Simulation summary

crystal; symmetry; expt.; functional; remark; atomic volume [Å^3/atom]
Li2HgSnS3Te; Cm, monoclinic; -; DFT (LDA); -; 24
LaIrPd; Imma, orthorhombic; -; DFT-r2SCAN; -; 19
SnPtSSe3; Cm, monoclinic; -; rev-vdW-DF2; -; 23
AuSn2Bi; R3m; -; DFT-PBEsol; -; 27
V; Im-3m; volume 13.94 Å³/atom (diffraction); PET-OMat-S (machine-learned potential); -; 13
NbZn; P4/nmm, tetragonal; -; DFT-HSE06; -; 17
Ba4Mg3Cd; Im-3m; -; DFT-PBEsol; -; 38
Hf3ZrS8; R-3m; -; PET-OMAD-S+D3(BJ) (machine-learned potential); -; 21
Be2Si2AsP3; Pm, monoclinic; -; SevenNet-0 (machine-learned potential); -; 17
ZrSiS4; P2/m, monoclinic; -; rVV10; -; 21
NbMo2C3; P-62c, hexagonal; -; DFT-PBEsol; -; 11
La2YIn3Se4S2; P-1; -; DFT-HSE06; -; 30
Rb6Na2Au4Bi3Sb; Cm, monoclinic; -; DFT-r2SCAN; -; 36
FePt3Cu2; Cmmm; -; EAM (force field); -; 13
Zr2MoW3O16; P1; -; DFT-PBEsol; -; 13
Y2Sc2In2O; I4/mmm, tetragonal; -; SevenNet-0 (machine-learned potential); doubtful: it relaxed to a cell whose proportions differ from the given one's by over 8%; 23